Computed values

With HSE06, we obtain for CdSiP₂ (No. 122) (under uniaxial strain of +1.5% in the [100] direction) a volume of 21.3 Å^3/atom.

Calculations on the Ti-Ru-Zn compound Ti₃RuZn₄ (No. 123) with r2SCAN+D3(BJ)-ATM yield an E_f of -0.28 eV/atom.

With PBEsol, we obtain for V4MoAl (P4/mmm) an elastic stiffness c33 of 278.6 GPa, an elastic stiffness c44 of 40.05 GPa, a polycrystalline Poisson's ratio ν (Hill average) of 0.359, a longitudinal acoustic velocity (polycrystalline average) of 6.349 km s⁻¹, a vt (polycrystal) of 2.977 km s⁻¹ and a Debye temperature ΘD from the average sound velocity of 417.6 K.

Calculations on Li₅AgH₄At₂ (No. 21) with r2SCAN yield a softest optical mode frequency at q = 0 (negative if unstable) of -198.2 cm^-1, a ⟨ε∞⟩ of 4.926 and a n_avg (long-wavelength limit, mean over directions) of 2.219.

With r2SCAN, we obtain for the bismuth niobium oxide BiNbO₄ (No. 8) a softest optical mode frequency at q = 0 (negative if unstable) of 101.9 cm^-1, a ⟨ε∞⟩ of 4.888 and a n_avg (long-wavelength limit, mean over directions) of 2.211.

With PBEsol, we obtain for the beryllium copper aluminum sulfide Be₂CuAlS₄ (No. 121) an E_f of -0.95 eV/atom.

Calculations on the Ag-Rh compound Ag₂Rh₅ (No. 139) with r2SCAN-L yield a calculated bandgap energy of 0.00 eV.

With r2SCAN+D4, we obtain for the cesium cadmium hydride Cs₃CdH₅ (No. 140) an E_f of -0.30 eV/atom.

Calculations on the cesium silver gold telluride Cs₂AgAuTe₂ (No. 187) with PET-OMat-S+D3(BJ) (machine-learned potential) (remark: without LO-TO splitting) yield a top zone-centre optical mode of 141 cm^-1.

Calculations on the lanthanum titanium arsenide LaTiAs (No. 129) with HSE06 yield an E_f of -1.07 eV/atom.

Calculations on the rubidium scandium telluride RbScTe₂ (No. 164) with r2SCAN yield a calculated bandgap energy of 1.22 eV.

Calculations on Ru2Ni (C2/c) with PBEsol+DMFT yield a calculated bandgap energy of 0.00 eV.

With optB86b-vdW, we obtain for WVC2 (P-6) a volume of 10.6 Å^3/atom.

Calculations on the potassium gold oxide KAuO₂ (No. 63) ((001) plane strained biaxially by -0.75%) with optPBE-vdW yield an elastic strain energy of 0.681 meV per atom and an average in-plane stress (σxx + σyy)/2 (tensile > 0) of -0.520 GPa.

With HISS, we obtain for HfPdAuGa (F-43m) a calculated bandgap energy of 0.00 eV.

Calculations on Mo₃S₃Se₂Te (No. 156) (under uniaxial strain of +0.8% in the [1-100] direction) with r2SCAN+D3(BJ) yield an a-axis lattice constant of 3.291 Å, a cell parameter along the c axis of 19.20 Å, a density ρ of 6.202 g/cm^3, a mean nearest-neighbour (NN) spacing of 2.482 Å, a min. S–1NN distance of 2.406 Å and a d_max from S to its first coordination shell of 2.434 Å.

With PBEsol, we obtain for the Zn-Y compound Zn₂Y (No. 191) (remark: without LO-TO splitting) a top zone-centre optical mode of 202 cm^-1.

With PBEsol, we obtain for SrCdOTe (No. 186) (remark: doubtful) a static k value of 12.6.

With HSE06, we obtain for CaMgSb (I4/mmm) (remark: without LO-TO splitting) a top zone-centre optical mode of 245 cm^-1.

With optPBE-vdW, we obtain for SrCa₂TeO₆ (No. 148) a volume of 14.8 Å^3/atom.

With PBEsol, we obtain for BaCuPF (No. 129) an E_f of -1.81 eV/atom.

With r2SCAN, we obtain for the magnesium hafnium oxide Mg₆HfO₈ (No. 225) (remark: doubtful) a hole conductivity effective mass (directional harmonic mean) of 1.950 mₑ.

With r2SCAN, we obtain for Mg₃BN₃ (No. 123) (under uniaxial strain of +1.2% in the [110] direction) a volume of 10.7 Å^3/atom. Experiment gives unstrained Mg3BN3 (P63/mmc) a volume of 12.46 Å³/atom (diffraction).

Calculations on Mo₄S₃Se₃Te₂ (No. 156) with r2SCAN+rVV10 yield a volume of 20.6 Å^3/atom.